Computed values

crystal  symmetry  system  theory  remark  calculated direct band gap [eV]  lab value
SnZn3Hf4O12  Im-3, no. 204  +2.4% uniaxial deformation along [110]  HSE06@PBE  -  4.758  -
wurtzite SiGe  P6_3mc, no. 186  -  GW (G0W0 from PBE)  -  1.093  -
InGaAl2N4  P-42m  -  HSEsol  -  2.923  -
InAlP2  P-4m2, no. 115  under uniaxial strain of -3% in the [001] direction, other dimensions fixed  GLLB-SC  -  2.913  Al0.5In0.5P (alloy, F-43m): smallest direct gap = 2.69 eV (film, 5 K)
NaGaTe2  I4/mcm  -  GW (G0W0 from PBE)  doubtful  1.047  -
MgIn2HfO6  P-3m1, no. 164  +2.25% uniaxial deformation along [11-20]  LDA  -  1.411  -
K2SeO  P6_3mc, no. 186  -  HSE06  -  2.265  -
LaAgHf2O6  P4/mmm, no. 123  cell parameters taken from LaAgTi2O6  PBE  -  1.829  -
Zn2SnGeO6  R3  -  HSE06@PBE  -  2.944  -
GeSi5C6  P3m1  -  PBE  -  3.111  -
cubic BaTiO3  Pm-3m  -3% biaxial strain in the (111) plane  GW (G0W0 from PBE)  -  3.036  unstrained BaTiO3 (Pm-3m): band gap = 3.41 eV (thermal gap from high-temperature equilibrium conductivity (above 600 C), conductivity minimum vs PO2)
TiSiC2  P3m1, no. 156  under biaxial strain of -1.5% in the (0001) plane  r²SCAN  -  1.637  -
4H-gallium selenide  -  under biaxial strain of +1.2% in the (0001) plane  HSE06@PBE  -  1.245  GaSe (P63mc): band gap = 2.3 eV (film, 3 layers, 77 K, scanning tunnelling spectroscopy)
Ge6TeSe5  Cm, no. 8  +1.2% uniaxial deformation along [001]  HSE06@PBE  doubtful: the step to a band edge, which was taken from another method's bands, may not hold here  0.535  -
cesium hexafluoroarsenate  R-3, no. 148  -  PBE0  -  8.052  -
SnSi5N8  Pm, no. 6  cell parameters taken from GeSi5N8  HSE06@PBE  -  4.894  -
HfZr3O8  P-4m2  -  HSE06@PBE  -  6.141  -
H2CdO2  P3m1, no. 156  -  HSE06  -  3.474  -
GaAl7N8  Cm  -  LDA  -  3.911  -
YScInN3  I4mm  -2% biaxial strain in the (100) plane  LDA  -  0.482  -
cubic perovskite lead metastannate  -  -  GW (G0W0 from PBEsol)  -  3.223  PbSnO3 (Fd-3m): band gap = 2.8 eV (powder, UV-vis diffuse reflectance)
Al4Se3S  P3m1  -  r²SCAN+D3(BJ)  -  2.720  -
BaInO2I  Cmcm, no. 63  -  HSE06  -  3.873  -
wurtzite cadmium telluride  -  -  HSE06  -  1.599  CdTe (P63mc): band gap = 1.47 eV (film, UV-Vis absorption)